{"compound": "Al3As3InP", "space_group": "#25", "method": "DFT-LDA", "remark": "doubtful: it includes the strain energy of another functional's geometry", "formation energy [eV per atom]": -0.40}
{"compound": "alpha-Sc", "system": "(0001) facet, 7.6 Å thick", "method": "GGA-PBE", "work function [eV]": 3.50, "measured": "Sc (P63/mmc): work function = 3.5 eV"}
{"compound": "MoRu", "space_group": "#187", "system": "neutral Ru vacancy (V_Ru), supercell of 36 atoms, under molybdenum-rich conditions", "method": "r²SCAN", "remark": "doubtful: it includes the strain energy of another functional's geometry", "formation energy [eV]": 3.05}
{"compound": "TiPtSe4", "space_group": "P-3m1", "system": "Rh substituting for Pt, 1 in 6", "method": "r²SCAN+D3(BJ)-ATM", "remark": "doubtful: it includes the strain energy of another functional's geometry", "substitution energy [eV]": -0.16}
{"compound": "Ga2N3Y", "space_group": "#156", "system": "substitutional Zn on the Ga site (Zn_Ga) (site 2 of 2), on 1 of 8 sublattice sites", "method": "GGA-PBE", "substitution energy [eV]": 2.18}
{"compound": "α-OPb", "system": "freestanding sheet, 2-layer slab", "method": "r²SCAN+rVV10", "ionization energy [eV]": 4.48}
{"compound": "PtS4Sn", "space_group": "#12", "system": "freestanding sheet, number of layers: 1", "method": "r²SCAN+D3(BJ)", "ionization energy [eV]": 6.38}
{"compound": "CrNbO4", "space_group": "#119", "system": "(100) facet, 5.8 Å thick", "method": "GGA-PBEsol", "magnetic moment [μB per atom]": 0.46}
{"compound": "chalcopyrite MgP2Si", "system": "(110) facet, 16.2 Å thick", "method": "r²SCAN", "surface energy [J/m²]": 0.90}
{"compound": "Li2SrPbN2", "space_group": "Fmmm", "method": "HSEsol", "theoretical band gap [eV]": 0.00}
{"compound": "Pd4PtSr", "space_group": "#65", "method": "MACE-MPA-0 (machine-learned potential)", "formation energy [eV per atom]": -0.42}
{"compound": "ordered Ge1.5Si1.5N4", "space_group": "#146", "system": "neutral Ge on the Si site (Ge_Si), calculated in a cell of 28 atoms", "method": "mBJ", "theoretical widest gap near the Fermi level [eV]": 4.011, "theoretical gap between filled and empty levels [eV]": 4.011}
{"compound": "GeNiPd", "space_group": "#129", "system": "(100) facet, 7.2 Å thick", "method": "r²SCAN", "theoretical band gap [eV]": 0.00}
{"compound": "H6KLaZn", "space_group": "#156", "system": "neutral Zn vacancy (V_Zn), 54 atoms per supercell, pure elements as reference", "method": "PET-MAD-S 1.6 (machine-learned potential)", "formation energy [eV]": 2.53}
{"compound": "γ-AlH3", "system": "(010) facet, 7.3 Å thick", "method": "GGA-PBEsol", "remark": "doubtful: the cells may differ in a second way, such as a distortion that only some of them made, so their differences needn't come from the stated change", "electron affinity [eV]": 4.39}
{"compound": "beta-N4Si3", "system": "substitutional O on the N site (O_N) (site 2 of 2), on 1 of 16 sublattice sites", "method": "PBE+D3", "remark": "doubtful: it includes the strain energy of another functional's geometry", "substitution energy [eV]": 1.08}
{"compound": "γ-CuTi", "space_group": "#129", "system": "(001) facet, 11.7 Å thick", "method": "r²SCAN", "mean distance to the nearest neighbour [Å]": 2.571, "distance between the film's outermost nuclei [Å]": 9.849, "shortest distance between two atoms [Å]": 2.537}
{"compound": "CCaN2", "space_group": "#166", "system": "substitutional B on the C site (B_C), on 1 of 8 sublattice sites", "method": "GGA-PBE", "net spin moment of the cell [μB]": 0.933, "largest spin moment on one atom [μB]": 0.211}
{"compound": "ordered Ge0.5Si0.5O2", "space_group": "#14", "method": "DFT-LDA", "theoretical band gap [eV]": 2.98}
{"compound": "L10 FePt", "space_group": "#123", "system": "(101) facet, 4.4 Å thick", "method": "MACE-MPA-0 (machine-learned potential)", "surface energy [J/m²]": 1.66}
{"compound": "Ge3Pt4SiTi4", "space_group": "#215", "method": "GGA-PBEsol", "electron effective mass [electron masses]": 0.55}
{"compound": "CaGa2", "space_group": "#194", "method": "DFT-LDA", "remark": "doubtful: it includes the strain energy of another functional's geometry", "formation energy [eV per atom]": -0.62, "measured": "formation enthalpy = -116 kJ/mol, or -0.402 eV per atom (give or take 0.05, at 298 K, by liquid-gallium solution calorimetry)"}
{"compound": "HgSiN2", "space_group": "P3m1", "method": "r²SCAN", "remark": "doubtful", "density of states within about 0.2 eV of the Fermi level [states/eV per atom]": 0.067}
{"compound": "ordered Ga0.2Al0.8Sb", "space_group": "#44", "system": "(010) facet, 10.9 Å thick", "method": "AM05", "electron affinity [eV]": 3.98}